Computed values

CuRhAl2 (P4/mmm); r2SCAN-L; volume per atom: 13.2 Å³/atom
AlGaInP3 (C2221); GFN1-xTB (tight binding) (remark: without LO-TO splitting); highest Γ-point phonon frequency: 380 cm^-1
Cl6Cu2Zr (R-3); PET-OMat-S+D3(BJ) (machine-learned potential) (remark: without LO-TO splitting); highest Γ-point phonon frequency: 317 cm^-1
AsCu3 (Pm-3m); PET-OMAD-S (machine-learned potential); volume per atom: 22.9 Å³/atom; vs expt.: AsCu3 (P-3c1): volume 13.48 Å³/atom (diffraction)
InNaS2 (P-3m1); LMBJ; electron band mass: 0.68 mₑ
ordered Ga0.5Al1.5NP (P3m1); PBEsol; volume per atom: 15.3 Å³/atom
Li5Mn (Cmmm); MS-B86bl (remark: not the ground state); net magnetic moment μ: 0.72 μ_B/atom
HfMg2O4 (C2/m), -1.5% (100) biaxial strain; PBEsol; total energy per atom referenced to zero strain: 4.592 meV per atom; half-trace of the in-plane stress tensor (compression negative): -3.860 GPa
AgCd2Fe (P4/mmm), +1% (001) biaxial strain; r2SCAN; net magnetic moment μ: 0.71 μ_B/atom
SbSAt (P21/m); LDA; electron band mass: 0.19 mₑ
Mg5ZnSe2Te4 (P3m1); r2SCAN+SOC; hole conductivity effective mass (directional harmonic mean): 0.374 mₑ
SeTe2 (R3m), -3% (0001) biaxial strain; EV93; computed energy gap: 0.63 eV
CoCuPt2 (Pmmm); HISS; computed energy gap: 0.00 eV
ordered ZrS1.5Te0.5 (P3m1), +1% (0001) biaxial strain; r2SCAN+rVV10; unit-cell parameter a: 3.782 angstrom; c lattice constant: 12.19 angstrom; density: 4.466 g/cc; mean distance to the closest neighbouring atom: 2.629 angstrom; shortest S nearest-neighbour distance: 2.546 angstrom; longest S bond length in the first coordination shell: 2.593 angstrom
GaSb (R-3m); vdW-DF-C09; volume per atom: 29.6 Å³/atom
AuCrSe2 (R3m); r2SCAN; formation enthalpy: -0.44 eV per atom
Cu4TiSe4 (I-42m); r2SCAN; volume per atom: 19.7 Å³/atom
AlCuNiZr (P-6m2); PBEsol; bulk resistivity at room temperature: 48.3 micro-ohm cm
S2Ta (R-3m), under uniaxial strain of -1.6% in the [1-100] direction; rVV10; frequency of the lowest Γ-point optical mode (negative values denote imaginary frequencies): 205.5 cm^-1
AuIrSe2 (R-3m); PBEsol; formation enthalpy: -0.16 eV per atom
BiO2SSc (P4mm); LDA; computed minimum vertical band gap: 2.316 eV
ε-Au3In, -0.75% (001) biaxial strain; HSE06; mean density of states in a window of roughly ±0.2 eV centred on EF: 0.259 states/eV per atom; total energy per atom referenced to zero strain: 1.226 meV per atom; half-trace of the in-plane stress tensor (compression negative): -1.286 GPa
CMgN2 (P63/mmc), +1.5% shear deformation between [1-100] and [11-20]; PBEsol (remark: without LO-TO splitting); highest Γ-point phonon frequency: 2281 cm^-1
MgMnPt2 (Pmmm), at a pressure of 1.5 GPa; rSCAN; mean density of states in a window of roughly ±0.4 eV centred on EF: 0.288 states/eV per atom; max. atomic spin moment ms: 4.092 Bohr magnetons